First-principles data

Experiment gives Co2Si (Pnma) a = 4.906, b = 3.729, c = 7.09 Å (powder, Guinier X-ray diffraction, on the paper's own axes). DFT (PBEsol) gives Co2Si in Pnma, #62 an a-axis lattice constant of 4.807 Å, a cell parameter along the b axis of 3.670 Å and a c-axis lattice parameter of 6.973 Å.

In experiments on CeCu2Si2 (I4/mmm), the bulk modulus is 125 GPa. optB86b-vdW predicts that CeCu2Si2 in I4/mmm has a compression modulus of 119 GPa.

r2SCAN+D3 gives La4FeSb2S10 in Pbcm (remark: in its own antiferromagnetic order) a net spin moment of 0.00 μB/atom.

Experimentally, K2B6O10 (phase not stated) has a formation enthalpy of -1107.4 kcal/mol (polycrystal, 298 K, solution calorimetry). HSEsol gives KB3O5 in P21/c a ΔHf of -2.57 eV per atom.

Experimentally, Mg3Bi2 (P-3m1) has a bulk modulus of 37 GPa (trigonal CaAl2Si2-type, 300 K, equation of state fit to powder XRD). rVV10 predicts that alpha-Mg3Bi2 has a compression modulus of 35 GPa.

As measured, OsSi (P213) has a formation enthalpy of -65.2 kJ/mol, or -0.338 eV/atom (298 K). r2SCAN, corrected for spin-orbit coupling predicts that B20 OsSi has a ΔHf of -0.34 eV per atom.

DFT (PBE) gives half-Heusler TiCoSn a μ_spin(Ti) of 0.26 μ_B and a μ_spin(Co) of 0.35 μ_B.

Measurements on PdSe2 (Pbca) find a band gap of 0.4 eV (distorted pyrite-type orthorhombic). B3LYP gives orthorhombic PdSe2 (remark: it relaxed far from the starting structure) a calculated energy gap of 2.36 eV.

As measured, Sr (Fm-3m) has a volume of 56.32 Å³/atom (diffraction). RPBE gives Sr in Fm-3m a V/N of 58.3 Å³ per atom.

Experimentally, Cd3As2 (I41/acd) has a = 12.67, c = 25.48 Å (α, body-centered tetragonal, single crystal, X-ray Weissenberg photographs). LAK gives Cd3As2 in I41/acd, #142 an a-axis lattice constant of 13.013 Å and a c-axis lattice parameter of 26.168 Å.

In experiments on SrIn2As2 (P63/mmc), a = 4.222, c = 18.11 Å (hexagonal EuIn2P2 type, single crystal, 200 K, single-crystal X-ray diffraction). DFT (r2SCAN) predicts that SrIn2As2 in P63/mmc has an a-axis lattice constant of 4.252 Å and a c-axis lattice parameter of 18.207 Å.

r2SCAN0 gives ReB4 in P63/mmc, #194 a V/N of 7.9 Å³ per atom.

rev-vdW-DF2 predicts that dimorphite (As4S3) has a ΔHf of -0.10 eV per atom.

In experiments on Ba4Ga4SnSe12 (P-421c), the volume is 28.69 Å³/atom (153 K, diffraction). optB86b-vdW gives Ba4Ga4SnSe12 in P-421c, #114 a V/N of 28.9 Å³ per atom.

Experiment gives KPb2Cl5 (P21/c) a band gap of 4.79 eV (monoclinic). DD-r2SCANH with spin-orbit coupling gives KPb2Cl5 in P21/c, #14 (structure from r2SCAN with the rVV10 vdW correction) (remark: it relaxed far from the starting structure) a calculated energy gap of 4.95 eV.

r2SCAN+D4 gives rhombohedral CsGeCl3 a calculated smallest direct band-gap energy Eg,dir of 2.27 eV.